{"compound": "ordered W₀.₅Mo₀.₅N", "space_group": "Imm2, no. 44", "system": "(100) surface plane, 4.3 Å thick film", "method": "optB88-vdW", "electron work function [eV]": 4.58}
{"compound": "AuScSSe", "space_group": "P3m1, no. 156", "system": "2D slab, thickness of 2 layers", "method": "rSCAN", "remark": "doubtful", "electron work function [eV]": 5.32}
{"compound": "hafnium zirconium nitride HfZr₂N₃", "space_group": "P3̄m1, no. 164", "system": "(101̄0) surface plane, 11.1 Å thick film", "method": "PBEsol", "electron work function [eV]": 3.83}
{"compound": "Ta2Te3S", "system": "sheet", "method": "revPBE", "electron work function [eV]": 4.90}
{"compound": "lanthanum rhodium germanide LaRhGe₃", "space_group": "I4mm, no. 107", "system": "(100) surface plane, 8.8 Å thick film", "method": "r²SCAN+rVV10", "electron work function [eV]": 4.17}
{"compound": "Sc-Cd compound ScCd₃", "system": "(0001) slab, ~10 Å thick, outermost Cd replaced by Ag", "method": "PBEsol", "electron work function [eV]": 3.87}
{"compound": "zirconium platinum silicide ZrPtSi", "space_group": "Pnma, no. 62", "system": "(001) surface plane, 11.4 Å thick film", "method": "PBE", "electron work function [eV]": 3.84}
{"compound": "3R-MoSSe", "space_group": "R3m, no. 160", "system": "2D slab, thickness of 4 layers", "method": "LDA", "remark": "doubtful", "electron work function [eV]": 5.75}
{"compound": "K", "system": "(001) slab, ~8 Å thick, outermost K replaced by Cs", "method": "rSCAN", "electron work function [eV]": 2.13}
{"compound": "TiOCl", "space_group": "Pmmn, no. 59", "system": "2D slab, 1L nanosheet", "method": "r²SCAN+D3(BJ)", "remark": "doubtful", "electron work function [eV]": 5.13}
{"compound": "δ′-Ti₂N", "system": "(001) surface plane, 11.0 Å thick film", "method": "rev-vdW-DF2", "electron work function [eV]": 3.71}
{"compound": "YCI", "space_group": "C2/m, no. 12", "system": "2D slab, 1L nanosheet", "method": "PBE+D3(BJ)", "electron work function [eV]": 4.36}
{"compound": "ordered Hf₀.₂Ti₀.₈N", "space_group": "Immm, no. 71", "system": "(001) surface plane, 7.6 Å thick film", "method": "LDA", "electron work function [eV]": 3.40}
{"compound": "titanium vanadium silicide TiVSi₄", "space_group": "P2/c, no. 13", "system": "(001) surface plane, 5.8 Å thick film", "method": "PBE", "electron work function [eV]": 4.80}
{"compound": "Al2PAs", "space_group": "R-3m", "system": "(11-20) surface, 12.7 Å film", "method": "r2SCAN", "electron work function [eV]": 4.79}
{"compound": "barium manganese antimonide BaMn₂Sb₂", "space_group": "I4/mmm, no. 139", "system": "(101) surface plane, 4.2 Å thick film", "method": "PBEsol", "remark": "not the ground state", "electron work function [eV]": 4.06}
{"compound": "zinc-blende GaBi", "system": "(110) surface plane, 13.4 Å thick film", "method": "revPBE+D3(BJ)", "electron work function [eV]": 3.90}
{"compound": "ordered W₀.₅Mo₀.₅", "space_group": "Cmmm, no. 65", "system": "(010) surface plane, 4.5 Å thick film", "method": "r²SCAN+rVV10", "electron work function [eV]": 4.57}
{"compound": "3R-NbSe₂", "space_group": "R3m, no. 160", "system": "2D slab, thickness of 2 layers", "measured": "NbSe2 (P63/mmc): work function 5.9 eV", "method": "PBEsol", "remark": "doubtful: the result may have an error that comes from the set-up or the analysis", "electron work function [eV]": 5.63}
{"compound": "Be2GaTi3", "space_group": "P-3m1", "system": "(10-10) surface, 14.6 Å film", "method": "r2SCAN", "electron work function [eV]": 3.54}
{"compound": "zirconium tin telluride ZrSnTe₄", "space_group": "P2/m, no. 10", "system": "2D slab, thickness of 2 layers", "method": "LDA", "electron work function [eV]": 5.44}
{"compound": "orthorhombic MnP", "system": "(001) surface plane, 8.8 Å thick film", "method": "PBEsol", "electron work function [eV]": 5.00}
{"compound": "3R-NbS2", "space_group": "R3m", "system": "sheet, 1 layer", "method": "rev-vdW-DF2", "electron work function [eV]": 6.22}
{"compound": "ordered Zn₀.₅Cd₀.₅O", "space_group": "P4/mmm, no. 123", "system": "(110) surface plane, 9.2 Å thick film", "method": "PBEsol+D4", "electron work function [eV]": 4.73}